Simulation summary

1. NaInSe2 (space group P-3m1), -2% biaxial strain in the (0001) plane: HSE06 hybrid DFT calculated band gap 2.02 eV
2. Ag3As11 (space group Cm), +1% biaxial strain in the (001) plane: MACE-MPA-0 (machine-learned potential) volume 26.0 Å³/atom
3. stannic selenide (space group #20): DFT (PBEsol) volume 34.2 Å³/atom [experimental value: SnSe2 (P-3m1): volume = 25.73 Å³/atom (diffraction)]
4. In4NAs2Bi (space group #160), at the lattice parameters of In4NAs2Sb: DFT (PBEsol) calculated band gap 0.00 eV
5. D022-Mn3Ga, uniaxial strain ∥ [001]: -2%: r²SCAN+rVV10 volume 13.0 Å³/atom
6. HfRh2Co (space group #123): HSE06 hybrid DFT density of states within about 0.2 eV of the Fermi level 0.391 states/eV per atom, spin polarisation near the Fermi level -59.96 %, largest spin moment on one atom 2.268 μB
7. KGaSi (space group #194): r2SCAN meta-GGA lowest optical phonon at the zone centre (negative if imaginary) 40.42 cm⁻¹, mean lattice thermal conductivity at 300 K 8.875 W/(m K), lattice thermal conductivity across the c axis at 300 K 12.14 W/(m K), lattice thermal conductivity along the c axis at 300 K 2.343 W/(m K), mean lattice thermal conductivity at 300 K with a single isotope of each element 9.473 W/(m K)
8. Cd5SeTe4 (space group #82): r2SCAN meta-GGA lowest optical phonon at the zone centre (negative if imaginary) 41.34 cm⁻¹, mean lattice thermal conductivity at 300 K 4.921 W/(m K), lattice thermal conductivity across the c axis at 300 K 5.021 W/(m K), mean lattice thermal conductivity at 300 K with a single isotope of each element 4.971 W/(m K)
9. HfMo2C3 (space group #164): WC density of states within about 0.2 eV of the Fermi level 0.529 states/eV per atom
10. Mn9Co2Pt (space group #164): HSE06 hybrid DFT (remark: doubtful: it includes the strain energy of another functional's geometry) energy of mixing from Mn3Co and Mn3Pt in the Pm-3m structure 404.2 meV/atom
11. Co2SiGe2 (space group P-3m1): r2SCAN meta-GGA lattice constant a 3.925 Å, lattice constant c 4.813 Å, density 7.532 g/cm³, mean distance to the nearest neighbour 2.388 Å
12. TaAsSe (space group #57): DFT (PBEsol) lowest optical phonon at the zone centre (negative if imaginary) 67.52 cm⁻¹
13. LaCuSnS3 (space group P21/m), -2% biaxial strain in the (001) plane: vdW-DF-cx energy relative to the unstrained cell 3.298 meV/atom, mean in-plane stress, positive in tension -1.318 GPa
14. TaNiSi (space group #216), -1% (001) biaxial strain: DFT (PBEsol) density of states within about 0.2 eV of the Fermi level 0.726 states/eV per atom, mean Fermi velocity 3.875 10⁵ m/s, Drude plasma energy (mean over directions) 4.742 eV, Drude plasma energy (in the basal plane) 4.798 eV, Drude plasma energy (along c) 4.628 eV, resistivity times mean free path, ρλ (mean over directions) 9.220 10⁻¹⁶ Ω m²
15. ZrMoSe3Te (space group #156): HSE06 hybrid DFT density of states within about 0.2 eV of the Fermi level 0.172 states/eV per atom
16. Cs3RbTe2 (space group P-4m2), +1.5% biaxial strain in the (001) plane: PET-OMat-S (machine-learned potential) volume 60.2 Å³/atom
17. Sn3SiS4Te4 (space group #1): r²SCAN+rVV10 energy of mixing from SiSTe and SnSTe in the P21/c structure -0.359 meV/atom
18. TaW2Nb (space group #12): HSE06 hybrid DFT lowest optical phonon at the zone centre (negative if imaginary) 144.7 cm⁻¹
19. yttrium nickel borocarbide (space group #139), -1.2% (100) biaxial strain: DFT (PBEsol) volume 10.4 Å³/atom
20. zinc monoselenide (space group #160): HSE06 hybrid DFT lattice constant a 4.029 Å, lattice constant c 39.56 Å, density 5.173 g/cm³, mean distance to the nearest neighbour 2.468 Å, shortest distance from Se to its first shell of neighbours 2.467 Å, longest distance from Se to its first shell of neighbours 2.474 Å [experimental value: ZnSe (F-43m): density = 5.26 g/cm³ (theoretical density)]
21. CaRh2O6 (space group #162): r2SCAN meta-GGA (remark: doubtful) formation energy -1.32 eV/atom
22. W8AlGa3 (space group #71): DFT (PBEsol) (remark: doubtful: the average over energy may be far from the value at the Fermi level itself, and can even change the other way) density of states within about 0.4 eV of the Fermi level 0.647 states/eV per atom
23. L10 CoPt, uniaxial strain ∥ [001]: +1%: r2SCAN meta-GGA lattice constant a 2.666 Å, lattice constant c 3.768 Å, density 15.75 g/cm³, mean distance to the nearest neighbour 2.665 Å, shortest distance from Pt to its first shell of neighbours 2.665 Å, longest distance from Pt to its first shell of neighbours 2.666 Å [experimental value: unstrained CoPt (P4/mmm): a = 2.691, c = 3.684 Å (diffraction); unstrained CoPt (phase not stated): density = 15.7 g/cm³ (X-ray density)]
24. Rh2Ni (space group #71): DFT (PBEsol) volume 12.5 Å³/atom
25. CsK2BiF6 (space group #146), P = 1.5 GPa: CAM-B3LYP calculated smallest direct gap 9.213 eV
26. MgHfAg2 (space group Fm-3m): LAK density of states within about 0.2 eV of the Fermi level 0.461 states/eV per atom, mean Fermi velocity 5.697 10⁵ m/s
27. Si2Se3O (space group #5): PET-MAD-S 1.6 (machine-learned potential) shear modulus (Hill average) 22.76 GPa, Young's modulus (Hill average) 54.30 GPa, highest zone-centre vibration of the computed cell 922.9 cm⁻¹, Poisson's ratio (Hill average) 0.193, longitudinal speed of sound in a polycrystal 4.089 km/s, transverse speed of sound in a polycrystal 2.523 km/s
28. TaTi2W2Mo (space group #38): DFT (PBEsol) volume 16.0 Å³/atom
29. CsAgHfF6 (space group #149): HSE06 hybrid DFT elastic constant C33 17.80 GPa, elastic constant C44 7.64 GPa, Poisson's ratio (Hill average) 0.344, longitudinal speed of sound in a polycrystal 2.478 km/s, transverse speed of sound in a polycrystal 1.207 km/s, elastic Debye temperature 142.5 K
30. Sr6S5Se (space group C2/m): HSE06 hybrid DFT lattice constant a 7.441 Å, lattice constant b 12.89 Å, lattice constant c 7.440 Å, density 3.777 g/cm³, mean distance to the nearest neighbour 3.008 Å, β of the conventional cell 109.5 °
31. BaAgC2 (space group #123): PBEsol+D3(BJ) volume 17.9 Å³/atom
32. YPdHgGe2 (space group #119): MACE-MPA-0 (machine-learned potential) volume 20.3 Å³/atom